DFT results

[MACE-MPA-0 (machine-learned potential)] TiVFe2 (P4/mmm, no. 123), uniaxial strain ∥ [001]: +2.4%: E(ε) − E(0) = 4.266 meV atom⁻¹, uniaxial tensile stress (negative in compression) = 4.530 GPa
[PBE] CuInTe2 (I-42d), +2.25% biaxial strain in the (110) plane, other dimensions held: E(ε) − E(0) = 9.069 meV atom⁻¹, mean in-plane stress (negative in compression) = 2.028 GPa
[PBEsol] SnSiO4 (F-43m, no. 216): calculated minimum direct energy gap = 2.796 eV
[PBEsol] Cd5SeTe4 (R3m, no. 160), biaxial ε_∥ = +1.6%, (0001) plane: lattice strain Δd/d_0 of the (0001) planes = -1.336 %
[rigid-ion Morse (force field)] Mg2Zn5O7 (R3m, no. 160), biaxial ε_∥ = +1%, (10-10) plane: E(ε) − E(0) = 1.241 meV atom⁻¹, mean in-plane stress (negative in compression) = 1.683 GPa
[HSE06] In3P2Sb (P3m1), +2% biaxial strain in the (0001) plane, other dimensions held: calculated electronic band gap = 0.00 eV
[PBEsol] BiSc2InN4 (P4/mmm): E_form = -0.67 eV/atom
[PBEsol] BiTaO4 (bismuth tantalate) (I41/amd, no. 141): volumetric mass density = 8.040 g cm⁻³, mean nearest-neighbor separation = 1.938 angstrom, length of lattice vector a = 7.449 angstrom, unit-cell parameter c = 6.758 angstrom, minimum distance from Bi to any other atom = 2.362 angstrom [measured: BiTaO4 (phase not stated): density = 9.149 g/cm³ (from XRD lattice parameters)]
[SevenNet-0 (machine-learned potential)] HgTaO3 (Pm-3m, no. 221) (remark: without LO-TO splitting): maximum zone-center phonon frequency (no LO-TO splitting) = 431 cm^-1
[PBEsol] chalcopyrite silver gallium selenide: length of lattice vector a = 5.922 angstrom, unit-cell parameter c = 11.11 angstrom, volumetric mass density = 5.722 g cm⁻³, mean nearest-neighbor separation = 2.471 angstrom [measured: a = 5.988, c = 10.88 Å, density = 5.84 g/cm³ (chalcopyrite, X-ray)]
[PBE+D3(BJ)] AlCl3 (aluminum chloride) (C2/m, no. 12), uniaxial strain ∥ [010]: +0.5%: lowest Γ-point phonon frequency excluding acoustic modes (imaginary reported as negative) = 113.7 cm^-1, ⟨ε_∞⟩ = 3.102, mean long-wavelength refractive index = 1.761 [measured: unstrained AlCl3 (C2/m): refractive index = 1.56 (at 589 nm)]
[PET-OMat-S (machine-learned potential)] BiSb (bismuth antimonide) (R3m, no. 160): E_form = 0.02 eV/atom
[r2SCAN] Cs3NbO8 (I-42m, no. 121): calculated minimum direct energy gap = 3.425 eV
[LDA] β-gallium selenide, +2.25% [1-100]/[0001] shear strain: electron effective mass = 0.10 m_e [measured: unstrained GaSe (hexagonal, P63/mmc): electron mass = 0.5 m_e (in the basal plane)]
[PBE] cubic perovskite lanthanum aluminate, lattice parameters set to YAlO3 values: Poisson's ratio (Voigt–Reuss–Hill average) = 0.244, v_L (polycrystal) = 8.355 km/s, aggregate shear-wave velocity V_S = 4.859 km/s, Debye temperature from elastic constants = 739.1 K
[PET-OMat-S (machine-learned potential)] WMo (Cmmm, no. 65), uniaxial strain ∥ [001]: +0.8%: E(ε) − E(0) = 0.980 meV atom⁻¹, uniaxial tensile stress (negative in compression) = 2.501 GPa
[PET-OMAD-S (machine-learned potential)] GeSi5 (P2/m, no. 10): E_form = 0.00 eV/atom
[PBE] InGaAsP (P3m1, no. 156): average volume per atom = 25.1 Å³ per atom
[PW91] LaScBr4Cl2 (Pm, no. 6), uniaxial strain ∥ [001]: +1.5% (remark: doubtful): hole eff. mass (directional harmonic avg.) = 2.763 m_e
[LDA] cubic calcium titanate: calculated minimum direct energy gap = 2.264 eV [measured: CaTiO3 (orthorhombic perovskite, Pnma): smallest direct gap = 3.5 eV (Gamma-Gamma, approximate)]
[PBE] Nb2MnCoSb2 (R3m, no. 160): bulk modulus B = 160 GPa
[HSEsol] Cu4SiCO6 (C2, no. 5), external pressure of 8 GPa: calculated electronic band gap = 3.00 eV
[PBE] ZnS (zinc sulfide) (P63/mmc, no. 194): E − E(P63mc, form 1) = 335.5 meV atom⁻¹
[GFN1-xTB (tight binding)] CuPt-ordered In2PAs: C44 = 16.93 GPa, Poisson's ratio (Voigt–Reuss–Hill average) = 0.353, H_V (empirical estimate) = 2.949 GPa, v_L (polycrystal) = 4.105 km/s, aggregate shear-wave velocity V_S = 1.954 km/s, Debye temperature from elastic constants = 217.5 K
[PBE+D3] Cd5MgS2Se4 (P3m1, no. 156): electron effective mass = 0.12 m_e
[PBEsol] KNaMg2As2 (P4mm, no. 99), biaxial ε_∥ = +1.5%, (100) plane: mean in-plane stress (negative in compression) = 1.007 GPa
[MS2] orthorhombic Cu2GeSe3 (Imm2), +1% biaxial strain in the (001) plane, other dimensions held: density of states N(E) averaged over approximately E_F ± 0.2 eV = 0.141 states/eV per atom
[LDA] Li2Ga2SSe3 (P3m1): density of states N(E) averaged over approximately E_F ± 0.2 eV = 0.133 states/eV per atom
[GW (G0W0 from PBE)] InF3 (indium fluoride) (Pm-3m, no. 221), -3% biaxial (110) strain at constant perpendicular cell length: calculated electronic band gap = 7.77 eV [measured: unstrained InF3 (R-3c): band gap = 8.2 eV]
[PBE] BiCuSeO (P4/nmm, no. 129), uniaxial strain ∥ [100]: +1.6%: unit-cell parameter c = 9.016 angstrom, volumetric mass density = 8.576 g cm⁻³, mean nearest-neighbor separation = 2.432 angstrom, shortest center-to-vertex distance in the Se coordination polyhedron = 2.519 angstrom, largest Se–ligand distance in the first coordination shell = 2.534 angstrom [measured: unstrained BiCuSeO (P4/nmm): density = 8.9 g/cm³ (298 K, theoretical density from cell); unstrained BiCuSeO (ZrCuSiAs-type tetragonal, P4/nmm): a = 3.926, c = 8.918 Å (ceramic, 300 K, XRD Rietveld refinement)]
[RPBE] Mo2SeTe3, two-dimensional structure, in-plane uniaxial ε = +1%, ⊥ shortest lattice translation (remark: doubtful): ionisation energy = 4.74 eV
[PBE+D3(BJ)] In5AlP3As3 (P3m1, no. 156) (remark: doubtful: it includes the strain energy of another functional's geometry): E_form = -0.22 eV/atom